How well do first-principles methods describe Be2BO3F (R-3c)?

Lattice constant c
- calculated, HSE06: 25.03 Å
- expt.: 24.956 Å (153 K, diffraction)

Lattice constant a
- calculated, HSE06: 4.431 Å
- expt.: 4.443 Å (153 K, diffraction)

Volume
- calculated, r2SCAN: 10.13 Å³/atom
- calculated, PBE: 10.42 Å³/atom
- calculated, AFQMC on the volume (with the RPA's size correction): 10.23 Å³/atom
- expt.: 10.16 Å³/atom (153 K, diffraction)